DFT results

Cu2NiO3 (space group No. 59) by HSE06 (remark: not the ground state; doubtful) => calculated VBM–CBM gap 1.47 eV
LaPtGa2, slab cut parallel to the (001) plane, about 9 Å thick (on the ordered crystal's own axes), with Sn for the outermost Ga by HSE06 => calculated VBM–CBM gap 0.00 eV
IrSb2 (space group No. 14) by TPSS => calculated VBM–CBM gap 0.39 eV; vs experiment: band gap = 0.98 eV (polycrystal, from high-temperature transport measurements)
CrZn4 (space group No. 87) by HSE12s => calculated VBM–CBM gap 0.00 eV
UCuSb2 (space group No. 129) by N12 => calculated VBM–CBM gap 0.00 eV
Rh2Pd13 (space group No. 2), (100) surface plane, 9.0 Å film by HISS => calculated VBM–CBM gap 0.00 eV
BaPbTiNbO6 (space group I4/mmm) by PBEsol => calculated VBM–CBM gap 0.00 eV
Y2Co3Ge (space group No. 194), (10-10) surface plane, 13.4 Å film by HSE12s => calculated VBM–CBM gap 0.00 eV
Ru2PtAg (space group No. 160), (11-20) surface plane, 5.4 Å film by HSE06 => calculated VBM–CBM gap 0.00 eV
MgScNi, (001) film, about 8 Å thick (on the ordered crystal's own axes), with Cd for the outermost Mg by HSEsol+SOC => calculated VBM–CBM gap 0.00 eV
ScBiO3 (space group No. 14), (100) surface plane, 13.0 Å film by HSEsol+SOC => calculated VBM–CBM gap 3.85 eV
MnCoGa (space group I4mm), (110) surface, 6.3 Å film by HSE06 => calculated VBM–CBM gap 0.00 eV
HfTiSSe3 (space group No. 6), two-dimensional (2D) nanosheet, 3 layers by r²SCAN+D3(BJ) (remark: doubtful: the gap is so narrow that the bands may be crossed or inverted) => calculated VBM–CBM gap 0.12 eV
BZO (space group No. 167), (11-20) surface plane, 8.9 Å film by r2SCAN => calculated VBM–CBM gap 4.07 eV; vs experiment: bulk BaZrO3 (Pm-3m): band gap = 4.97 eV (powder, 295 K, diffuse reflectance)
Rb2NaMnH6 (space group No. 164), (11-20) surface plane, 5.9 Å film by HSE06 => calculated VBM–CBM gap 1.81 eV
lithium peroxide (space group No. 62) by PBEsol => calculated VBM–CBM gap 2.06 eV; vs experiment: LiO (P63/mmc): optical gap = 3.0 eV (powder, 295 K, UV/Vis diffuse reflectance)
InGa2AsSb2 (space group No. 8), (010) surface plane, 8.6 Å film by LDA => calculated VBM–CBM gap 0.78 eV
CsVCl6 (space group No. 12), (010) surface plane, 13.8 Å film by HSE03 => calculated VBM–CBM gap 1.74 eV
VW, (001) film, about 9 Å thick ({110} on the underlying cubic axes), with Hf for the outermost V by WC => calculated VBM–CBM gap 0.00 eV
scandium monoselenide (space group No. 187) by HSE06 => calculated VBM–CBM gap 0.00 eV
PbGeTeO6 (space group No. 149), (11-20) surface plane, 10.2 Å film by r²SCAN+rVV10 => calculated VBM–CBM gap 2.87 eV
Rh3Pt (space group No. 123), (110) surface plane, 3.8 Å film by PBEsol => calculated VBM–CBM gap 0.00 eV
PdNb2S4Se2 (space group No. 12), two-dimensional (2D) nanosheet, 2 layers by HSE06+D3(BJ) => calculated VBM–CBM gap 0.00 eV
AcCuOSe (space group P4/nmm) by HSE06 => calculated VBM–CBM gap 2.41 eV
Ba2LiCuAs2 (space group No. 38) by HSE06 => calculated VBM–CBM gap 0.81 eV
In4AlN3P2 (space group No. 160) by HSE06 => calculated VBM–CBM gap 0.00 eV
Ru4RhAl5 (space group No. 123), (110) surface plane, 8.4 Å film by HSE06 => calculated VBM–CBM gap 0.00 eV
MgS (space group Cmc21) by GW (G0W0@r²SCAN) => calculated VBM–CBM gap 5.33 eV
La3Pt2Ge4 (space group No. 12) by HSE12s => calculated VBM–CBM gap 0.00 eV
LaInPo2 (space group Amm2), (110) surface, 9.7 Å film by HSE06 => calculated VBM–CBM gap 0.61 eV
Fr3Bi (space group No. 225), (110) surface plane, 6.6 Å film by HSE06 (remark: doubtful: the gap is so narrow that the bands may be crossed or inverted) => calculated VBM–CBM gap 0.13 eV
CuInSn (space group R-3m), (11-20) surface, 8.9 Å film by r²SCAN+SOC => calculated VBM–CBM gap 0.00 eV